Within DFT-PBE, the cadmium zinc oxide CdZnO₂ (R3m) (remark: without LO-TO splitting) is found to have an ω_max(Γ) of 513 cm⁻¹.
An isolated sheet of WPI (ε_biax = +3% in plane) was studied in DFT-r2SCAN (remark: without LO-TO splitting), where its ω_max(Γ) equals 311 cm⁻¹.
C15 LuAl₂ was studied in DFT-r2SCAN (remark: without LO-TO splitting), where its ω_max(Γ) equals 430 cm⁻¹.
Experimentally, Sc2O3 (Ia-3) has a highest zone-centre phonon of 669 cm⁻¹ (powder, Raman). Within DFT-PBE, scandium(III) oxide (Sc₂O₃) (C2/m) (remark: without LO-TO splitting) is found to have an ω_max(Γ) of 673 cm⁻¹.